r2SCANh predicts that monoclinic CrP4 (C2/c) has a volume of 16 Å^3/atom.
RPBE predicts that triclinic CsCuS6 (P-1) (remark: it relaxed far from the starting structure) has a volume of 35 Å^3/atom. In the lab, it shows a volume of 25.24 Å³/atom (diffraction).
PBE0 predicts that eta-TiNi3 has an aggregate shear modulus of 108 GPa, an isotropic Young's modulus of 278 GPa, an aggregate Poisson's ratio of 0.285, a single-crystal elastic constant C11 of 374 GPa, a single-crystal elastic constant C12 of 146 GPa and a single-crystal elastic constant C13 of 130 GPa.
MS2 predicts that portlandite Ca(OH)2 has a ΔEf of -1.9 eV/atom. In the lab, it shows a formation enthalpy of -986.1 kJ/mol (298.15 K, assessed experimental reference value).